Simulation summary

| Compound | Symmetry | Case | Functional | Remark | Result | expt. |
|---|---|---|---|---|---|---|
| ordered Cd$_{0.2}$Zn$_{0.8}$S | R3m | applied [0001]–[11$\bar{2}$0] shear of +5.4% | GGA-PBEsol | - | wavenumber of the lowest-lying optical phonon at the Brillouin zone centre (negative if imaginary) 37.88 cm-1 | - |
| wurtzite InSb | P63mc | - | r²SCAN | - | atomic volume 35.2 Å^3/atom | InSb (F-43m): volume = 33.85 Å³/atom (diffraction) |
| intermetallic V$_{2}$W | C2/m | - | GGA-PBEsol | - | B$_{0}$ 235 GPa | - |
| Ti4N | Cmmm | - | r²SCAN+rVV10 | - | density of states within about 0.2 eV of the Fermi energy 0.580 states/eV per atom | - |
| niobium tungsten molybdenum carbide NbWMoC$_{3}$ | Amm2 | - | PET-MAD-S 1.6 (machine-learned potential) | without LO-TO splitting | highest phonon wavenumber at q = 0 (without LO–TO splitting) 586 cm-1 | - |
| RuIr3 | Pmmm | - | PET-MAD-S 1.6 (machine-learned potential) | - | atomic volume 14.1 Å^3/atom | - |
| In$_{6}$PSb$_{4}$As | C2 | - | PET-MAD-S 1.6 (machine-learned potential) | - | polycrystalline longitudinal sound velocity 3.741 km/s; isotropic aggregate V$_{S}$ 2.004 km/s; elastic-constant Debye temperature T$_{D}$ 209.7 K | - |
| BaIn2O2 | I41/amd | - | HSE | without LO-TO splitting | highest phonon wavenumber at q = 0 (without LO–TO splitting) 414 cm-1 | - |
| TaTiSiC$_{3}$ | P3m1 | - | r²SCAN | without LO-TO splitting | highest phonon wavenumber at q = 0 (without LO–TO splitting) 731 cm-1 | - |
| HfC2 | P6/mmm | - | HISS | - | calculated E$_{gap}$ 0.00 eV | - |
| intermetallic Ta$_{5}$In$_{3}$ | Cmmm | - | HSE12s | - | density of states within about 0.2 eV of the Fermi energy 0.438 states/eV per atom | - |
| intermetallic TaNi | P4/mmm | - | WC | - | product of resistivity and electron mean free path in the ab plane 5.546 10⁻¹⁶ Ω m²; ρ$_{0λ}$ along c 6.434 10⁻¹⁶ Ω m² | - |
| lead zinc sulfide Pb$_{4}$ZnS$_{5}$ | I4 | - | GGA-PBEsol | doubtful | harmonic average of the effective mass of holes over crystal directions 0.428 m_e | - |
| CsBrCl$_{2}$ | R$\bar{3}$m | - | OFR2 | - | formation energy -1.27 eV/atom | - |
| copper zinc bromide Cu$_{2}$ZnBr$_{4}$ | P$\bar{4}$2m | - | TASK | - | harmonic average of the effective mass of holes over crystal directions 1.835 m_e | - |
| Pb$_{3}$SiGe$_{4}$ | Amm2 | - | GGA-PBEsol | - | elastic-constant Debye temperature T$_{D}$ 186.0 K | - |
| intermetallic HfFeIrTl | F$\bar{4}$3m | - | r²SCAN | - | wavenumber of the lowest-lying optical phonon at the Brillouin zone centre (negative if imaginary) 140.2 cm-1 | - |
| paramelaconite (Cu$_{4}$O$_{3}$) | - | - | r²SCAN+D3(BJ)-ATM | - | density of states within about 0.4 eV of the Fermi energy 0.166 states/eV per atom; spin polarisation in the vicinity of the Fermi level -7.71 %; maximum spin magnetic moment on a single atom 0.628 μ_B | ordered moment = 0.46 μB (single crystal, for Cu, single-crystal neutron diffraction) |
| zirconium molybdenum vanadium nitride ZrMo$_{4}$VN$_{6}$ | R3 | - | HSE | - | density of states within about 0.4 eV of the Fermi energy 0.445 states/eV per atom | - |
| YTlSe3 | R3m | - | rev-vdW-DF2 | - | volumetric mass density 6.028 g cm⁻³; avg. NN distance r$_{NN}$ 2.728 Å; lattice parameter a 4.201 Å; lattice constant c 28.67 Å; Tl-site bond length averaged over the 4 nearest neighbours 2.702 Å | - |
| magnesium lead sulfide Mg$_{2}$Pb$_{3}$S$_{5}$ | R$\bar{3}$m | - | r²SCAN | without LO-TO splitting | highest phonon wavenumber at q = 0 (without LO–TO splitting) 324 cm-1 | - |
| intermetallic VRh | P4/mmm | - | MACE-MPA-0 (machine-learned potential) | without LO-TO splitting | highest phonon wavenumber at q = 0 (without LO–TO splitting) 221 cm-1 | - |
| Hf$_{2}$SnS$_{4}$Se$_{2}$ | P$\bar{3}$m1 | - | SCAN+rVV10 | - | effective mass of electrons 0.50 m_e | - |
| gold aluminum sulfide AuAlS$_{2}$ | I$\bar{4}$2d | - | N12 | - | effective mass of electrons 0.20 m_e | - |